DFT results

cubic perovskite KNbO₃ / DFT-LDA / formation energy: -2.88 eV/atom; vs observed: KNbO3 (orthorhombic perovskite, Amm2): formation enthalpy = -1336 kJ/mol (powder, 298 K, oxide melt solution calorimetry with thermochemical cycle)
CGeV₂ (P6₃/mmc) / rVV10 / formation energy: -0.40 eV/atom
hexagonal Si₂Ta / MACE-MPA-0 (a learned potential that was trained on PBE), at its own relaxed structure and not DFT's / formation energy: -0.49 eV/atom; vs observed: formation enthalpy = -0.412 eV/atom (hexagonal, 298 K)
Cl₃Sc (R3̄) / MS2 / formation energy: -2.30 eV/atom; vs observed: formation enthalpy = -944.8 kJ/mol (single crystal, 298 K)
cubic FeGe / PBE+D3 / formation energy: -0.19 eV/atom
Rh₂SnV (I4/mmm) / r2SCAN+D4 / formation energy: -0.50 eV/atom
L12-ordered Fe₃Pt / MACE-MPA-0 (a learned potential that was trained on PBE), at its own relaxed structure and not DFT's / formation energy: -0.07 eV/atom
Au₂Tm (I4/mmm) / PET-OMat (a learned potential that was trained on PBE), at its own relaxed structure and not DFT's / formation energy: -0.91 eV/atom
Cs₂Ge₃Te₈Zn (P2₁2₁2₁) / PBE+D3 / formation energy: -0.37 eV/atom
CdCl2 (R-3m) / rVV10 / formation energy: -1.28 eV/atom; vs observed: formation enthalpy = -93.24 kcal/mol
C15 ZrCo2 (Fd-3m) / PBE+D3 / formation energy: -0.37 eV/atom; vs observed: formation enthalpy = -107 kJ/mol (298 K, direct synthesis calorimetry)
rutile TiO2 (P42/mnm) / vdW-DF3-opt2 / formation energy: -3.25 eV/atom; vs observed: formation enthalpy = -943.9 kJ/mol (298 K, CODATA review of thermochemical data)